compound & space group & system & method & remark & result & measured \\
\hline
AuInO$_{2}$ & P4/mmm, tetragonal & - & r²SCAN & doubtful: it includes the strain energy of another functional's geometry & formation energy -0.34 eV per atom & - \\
WMoTe$_{4}$ & - & two-dimensional structure, biaxial in-plane strain ε = +2.4% & PBE & - & electron affinity 4.03 eV & - \\
AlZn & Pmma, orthorhombic & - & CHGNet 0.3.0 (machine-learned potential) & - & lowest optical phonon at the zone centre (negative if imaginary) 39.79 cm⁻¹ & - \\
dhcp Pd & P6$_{3}$/mmc, hexagonal & - & GFN1-xTB (tight binding) & - & bulk modulus 148 GPa & Pd (fcc, Fm-3m): bulk modulus = 195 GPa (0 K) \\
rock-salt PbTe & Fm-3m & - & PBEsol & - & birefringence (extraordinary less ordinary index) 0.000 & - \\
CSi3 & P3m1 & +1% uniaxial strain along [0001] & Tersoff (force field) & - & volume 14.5 Å³ per atom & - \\
BaSr2Ru3O9 & P4/mmm & -0.5% biaxial strain in the (100) plane & PBEsol & - & lattice constant c 11.77 Å; density 6.946 g/cm³; mean distance to the nearest neighbour 2.117 Å; shortest distance from Sr to its first shell of neighbours 2.728 Å; longest distance from Sr to its first shell of neighbours 2.778 Å; strain normal to the (100) plane 0.389 % & - \\
GaY$_{3}$N$_{4}$ & P3m1, trigonal & - & GW (G0W0 from PBE) & - & calculated band gap 1.48 eV & - \\
K$_{4}$SnO$_{4}$ & P$\bar{4}$3m, cubic & - & PBEsol & - & volume 19.0 Å³ per atom & K4SnO4 (P-1): volume = 19.83 Å³/atom (diffraction) \\
Ga$_{3}$AlO$_{6}$ & Cm, monoclinic & +0.8% (001) biaxial strain & PET-OMat-S (machine-learned potential) & - & energy relative to the unstrained cell 1.516 meV/atom; mean in-plane stress, positive in tension 2.764 GPa & - \\
δ2-MoN & - & +1% (0001) biaxial strain & PBE & - & density of states within about 0.2 eV of the Fermi level 0.462 states/eV per atom; mean Fermi velocity 6.940 10⁵ m/s & - \\
MgHgCd$_{3}$S$_{5}$ & R3m, rhombohedral & - & PET-OMat-S (machine-learned potential) & - & formation energy -0.69 eV per atom & - \\
Cd$_{3}$Zn$_{4}$O$_{7}$ & Imm2, orthorhombic & - & SevenNet-0 (machine-learned potential) & - & formation energy -1.26 eV per atom & - \\
monoclinic InSe & C2/m, monoclinic & - & PET-OMat-S+D3(BJ) (machine-learned potential) & - & lowest optical phonon at the zone centre (negative if imaginary) 40.52 cm⁻¹ & - \\
Ti$_{3}$Pd$_{3}$Ga$_{2}$B & Amm2, orthorhombic & - & r²SCAN & - & density of states within about 0.2 eV of the Fermi level 0.651 states/eV per atom & - \\
Fe$_{6}$GaSn & P$\bar{6}$m2, hexagonal & spin-unpolarized & LDA & - & density of states within about 0.2 eV of the Fermi level 2.588 states/eV per atom & - \\
KLaNb$_{2}$O$_{6}$ & P4/mmm, tetragonal & - & vdW-DF & doubtful: it includes the strain energy of another functional's geometry & formation energy -2.93 eV per atom & - \\
MnI2O7 & Cmcm & - & r²SCAN & - & largest spin moment on one atom 2.870 μB & - \\
HgZn$_{7}$Se$_{4}$S$_{4}$ & Pm, monoclinic & +2% (001) biaxial strain & PBE & - & electron effective mass 0.10 electron masses & - \\
LaScTa2O8 & P2, No. 3 & - & GW (G0W0 from PBE) & - & calculated band gap 5.69 eV & - \\
SnGe$_{3}$O$_{8}$ & P2, monoclinic & [001] axis strained by +2%, remaining dimensions unchanged & r²SCAN & doubtful & hole mass (harmonic mean over directions) 2.025 m_e & - \\
IrCu3Al8 & C222 & +3% biaxial strain in the (010) plane & r²SCAN & - & volume 15.2 Å³ per atom & - \\
γ-TiAl & P4/mmm, tetragonal & at p = 9 GPa & PBEsol & - & volume 14.8 Å³ per atom & - \\
Cd4MgSe5 & I-4m2 & - & PET-MAD-S 1.6 (machine-learned potential) & - & volume 28.3 Å³ per atom & - \\
Ag2PbHfO4 & P-3m1 & - & MACE-MPA-0 (machine-learned potential) & - & bulk modulus 98 GPa & - \\
HfTiC2O8 & I-4m2 & at 1.5 GPa & PBEsol & - & lattice constant a 6.255 Å; lattice constant c 5.310 Å; density 6.047 g/cm³; mean distance to the nearest neighbour 1.505 Å & - \\
SiGe2N4 & P21/m & - & PBE & - & hole mass (harmonic mean over directions) 1.401 m_e & - \\
ZnSnO2 & Imma & - & PBE+D3(BJ) & - & formation energy -1.16 eV per atom & - \\
Ge$_{5}$Si$_{6}$C$_{5}$ & Cm, monoclinic & at p = 4 GPa & LDA & - & volume 13.7 Å³ per atom & - \\
SrGa2Al2 & C2/m & - & PBE & - & formation energy -0.37 eV per atom & - \\
LuPt$_{5}$ & P6/mmm, hexagonal & - & PET-OMat-S (machine-learned potential) & - & elastic constant C44 68.01 GPa; Poisson's ratio (Hill average) 0.333; longitudinal speed of sound in a polycrystal 3.992 km/s; transverse speed of sound in a polycrystal 1.996 km/s; elastic Debye temperature 253.6 K & - \\
AlB$_{3}$P$_{4}$ & P$\bar{4}$3m, cubic & - & B3PW91 & - & calculated smallest direct gap 2.283 eV & - \\